Calculated properties

Interstitial H in PdAl2 (space group Fm-3m) was studied in r²SCAN, where its binding energy of one added H atom equals -0.64 eV, its volume that one added H atom takes up equals 3.3 Å³ and its change of the cell's net moment with one H atom added equals 0.00 μB.
La4Ru (space group C2/m) was studied in r²SCAN, where its surface energy of the lowest termination of the easiest face equals 0.56 J/m² and its work function of the lowest termination of the easiest face equals 2.66 eV.
Within r²SCAN, Li2SrSnO4 (space group I-42m) is found to have a formation energy of -2.26 eV per atom.
2H-tungsten diselenide was studied in HSE06, where its computed least direct gap equals 2.04 eV. Experiment gives it a smallest direct gap of 1.62 eV (spectroscopic ellipsometry).